First-principles data

Q: What does GW (G0W0@PBE) give for HfSiO4 (Cmmm) (-2.4% biaxial strain in the (100) plane)?
A: The computed VBM–CBM gap is 3.56 eV.
When unstrained HfSiO4 (amorphous) is measured, the band gap is 6.0 eV.

Task: estimate the GGA-PBEsol result for cubic perovskite lead metastannate (Pm-3m, No. 221) (geometry optimized under 4 GPa from a Pmmm cell).
Answer: computed VBM–CBM gap 1.73 eV
Measurements on PbSnO3 (Fd-3m) at ambient pressure find a band gap of 2.8 eV (powder, UV-vis diffuse reflectance).

Q: What does GGA-PBEsol give for an ultrathin sheet of MoSnSe4?
A: The computed VBM–CBM gap is 0.00 eV.

Task: estimate the GGA-PBE result for cubic perovskite TiSnO3.
Answer: computed VBM–CBM gap 1.11 eV
Experiment gives TiSnO3 (R-3) a band gap of 1.82 eV (powder, diffuse reflectance).

Q: What does GGA-PBEsol give for Cu5Gd (P6/mmm, No. 191) (+1% uniaxial deformation along [11-20])?
A: The computed VBM–CBM gap is 0.00 eV.

Q: What does HSE06@PBE give for PdRb2Te2 (Immm, No. 71)?
A: The computed VBM–CBM gap is 0.92 eV.

Q: What does DFT-LDA give for AlTa8HfC6 (P-6m2, No. 187)?
A: The computed VBM–CBM gap is 0.00 eV.

Task: estimate the HSE06 hybrid DFT result for ordered AlP0.4As0.6 (I-4m2, No. 119) (+2% uniaxial deformation along [100]).
Answer: computed VBM–CBM gap 2.02 eV